Formula	Space group	Case	Method	Result	experiment
niobium titanium carbide (NbTi3C4)	Pmmm, No. 47	-	GGA-PBEsol	average DOS within approximately ±0.2 eV of the Fermi level 0.250 states/eV per atom; arithmetic mean of the Voigt and Reuss shear moduli 204.3 GPa; E_VRH 493.7 GPa; Hill-averaged Poisson ratio 0.208; aggregate compressional wave velocity VP 9.784 km/s; shear sound speed (polycrystalline) 5.939 km/s	Ti0.75Nb0.25C (alloy, Fm-3m): Young's modulus = 497 GPa (nanoindentation)
vanadium copper carbide (V2CuC)	R-3m, No. 166	using the V2RhC cell parameters	HISS	average DOS within approximately ±0.2 eV of the Fermi level 0.547 states/eV per atom; average Fermi velocity 3.975 10⁵ m/s	-
ordered Ti0.5Hf0.5S2	P-6m2, No. 187	-	AM05+SOC	average DOS within approximately ±0.2 eV of the Fermi level 0.402 states/eV per atom	-
VSn2S2Se4	P3m1, No. 156	-	MS-B86bl	average DOS within approximately ±0.2 eV of the Fermi level 0.315 states/eV per atom; spin polarization ratio near the Fermi energy 67.34 %; maximum local spin moment 1.630 Bohr magnetons	-
ZrAgAl intermetallic	P-6m2, No. 187	+1.5% [0001] uniaxial strain	HSE	average DOS within approximately ±0.2 eV of the Fermi level 0.444 states/eV per atom; average Fermi velocity 5.149 10⁵ m/s; strain energy per atom 1.561 meV/atom; uniaxial stress σ (positive in tension) 1.365 GPa	-
magnesium rhodium nickel carbide (MgRhNi2C)	P4/mmm, No. 123	-	HSE	average DOS within approximately ±0.2 eV of the Fermi level 0.330 states/eV per atom	-
InTe-II	-	-2% [111] uniaxial strain	r²SCAN	average DOS within approximately ±0.2 eV of the Fermi level 0.475 states/eV per atom; average Fermi velocity 9.526 10⁵ m/s; strain energy per atom 1.643 meV/atom; uniaxial stress σ (positive in tension) -0.829 GPa	-
InB3Sb2As2	Amm2, No. 38	(001) plane strained biaxially by -3%	HSE	average DOS within approximately ±0.2 eV of the Fermi level 0.152 states/eV per atom; strain energy per atom 18.58 meV/atom; direction-averaged in-plane stress σip (positive for tension) -5.290 GPa	-
Ni2PtMn intermetallic	P4/mmm, No. 123	-	HSE	average DOS within approximately ±0.2 eV of the Fermi level 0.329 states/eV per atom; spin polarization ratio near the Fermi energy -38.82 %; arithmetic mean of the Voigt and Reuss shear moduli 66.98 GPa; E_VRH 175.0 GPa; elastic modulus C11 212.5 GPa; elastic modulus C12 154.3 GPa	-
titanium gallium silicide (TiGaSi)	Cmcm, No. 63	+2.4% equibiaxial strain in (001), other strain components zero	LDA	average DOS within approximately ±0.2 eV of the Fermi level 0.515 states/eV per atom; strain energy per atom 14.59 meV/atom; direction-averaged in-plane stress σip (positive for tension) 6.390 GPa	-
PdCo8 intermetallic	I4/mmm, No. 139	+3% equibiaxial strain in (001), other strain components zero	PBEsol+SOC	average DOS within approximately ±0.2 eV of the Fermi level 1.232 states/eV per atom; maximum local spin moment 1.750 Bohr magnetons; maximum absolute local orbital moment 0.088 Bohr magnetons	-
Ti2GaN	R-3m	-	r²SCAN	average DOS within approximately ±0.2 eV of the Fermi level 0.404 states/eV per atom; average Fermi velocity 3.559 10⁵ m/s	-
TaTiGe2Si2	C2, No. 5	-	AM05	average DOS within approximately ±0.2 eV of the Fermi level 0.301 states/eV per atom	-
NbSnSSe3	P3m1, No. 156	-	r²SCAN+D3(BJ)	average DOS within approximately ±0.2 eV of the Fermi level 0.624 states/eV per atom	-
molybdenum iron gallium nitride (MoFe2GaN)	P4/mmm, No. 123	-	r²SCAN	average DOS within approximately ±0.2 eV of the Fermi level 0.445 states/eV per atom; spin polarization ratio near the Fermi energy -83.45 %; maximum local spin moment 2.246 Bohr magnetons	-
Zr2Al	I4/mcm	on the lattice of Zr2Si	HSE	average DOS within approximately ±0.2 eV of the Fermi level 0.741 states/eV per atom	-
Pt4Cd intermetallic	R-3m, No. 166	-	GGA-PBEsol	average DOS within approximately ±0.2 eV of the Fermi level 1.218 states/eV per atom; arithmetic mean of the Voigt and Reuss shear moduli 61.69 GPa; E_VRH 170.2 GPa; elastic modulus C11 331.8 GPa; elastic modulus C12 180.1 GPa; elastic modulus C13 187.3 GPa	-
Ti3W3Au2	R32	-	MS-PBEl	average DOS within approximately ±0.2 eV of the Fermi level 0.926 states/eV per atom	-
Nb2W	I4/mmm	-	r²SCAN	average DOS within approximately ±0.2 eV of the Fermi level 0.955 states/eV per atom; average Fermi velocity 5.392 10⁵ m/s	-
TaVWRu	P4mm	-4.5% uniaxial strain along [110]	GGA-PBEsol	average DOS within approximately ±0.2 eV of the Fermi level 0.505 states/eV per atom; average Fermi velocity 3.443 10⁵ m/s; strain energy per atom 26.48 meV/atom; uniaxial stress σ (positive in tension) -12.38 GPa	-
NbIr7	Fm-3m	-	r²SCAN+SOC	average DOS within approximately ±0.2 eV of the Fermi level 0.761 states/eV per atom	-
YZnAs	P-6m2	-	SCAN	average DOS within approximately ±0.2 eV of the Fermi level 0.182 states/eV per atom; average Fermi velocity 4.829 10⁵ m/s	-
β-MoB	Cmcm	-	optB88-vdW	average DOS within approximately ±0.2 eV of the Fermi level 0.462 states/eV per atom; average Fermi velocity 5.694 10⁵ m/s	-
CaHfPt2 intermetallic	P4/mmm, No. 123	-	mBEEF	average DOS within approximately ±0.2 eV of the Fermi level 0.506 states/eV per atom; average Fermi velocity 5.881 10⁵ m/s	-